compound	space group	system	theory	remark	result	expt.
NiRu$_{2}$	C2/c, No. 15	-	DFT (PBEsol)	-	lowest optical phonon at the zone centre (negative if imaginary) 145.8 cm⁻¹; electron-phonon coupling constant λ 0.397; electrons' mean free path at 300 K 4.217 nm	-
W2Ni	I4/mcm	-	r2SCAN meta-GGA	without LO-TO splitting	top optical phonon 351 cm⁻¹	-
VTe2	P-3m1	+1.2% shear strain between [1-100] and [0001]	DFT-LDA	-	density of states within about 0.2 eV of the Fermi level 0.845 states/eV per atom; mean Fermi velocity 3.036 10⁵ m/s; largest spin moment on one atom 0.000 μB; spin polarisation near the Fermi level 34.96 %	-
AlIrHfMg	F-43m, No. 216	-	r2SCAN meta-GGA	-	volume 16.7 Å³ per atom	-
V4GaSnC2	P-6m2	-	PET-MAD-S 1.6 (machine-learned potential)	-	volume 12.6 Å³ per atom	-
YNbO$_{4}$ (yttrium niobate)	F-43m, No. 216	-	r²SCAN+D3(BJ)-ATM	-	calculated band gap 5.34 eV	YNbO4 (C2/c): optical gap = 4.4 eV (at an unstated temperature, from Tauc plots of transmittance, on a single crystal)
B$_{2}$Al$_{4}$P$_{5}$As	P3m1, No. 156	-	optB86b-vdW	-	volume 18.1 Å³ per atom	-
MgTl2Se4	P-42m	on the lattice of MgIn2Se4	r²SCAN-L	-	calculated band gap 0.50 eV	-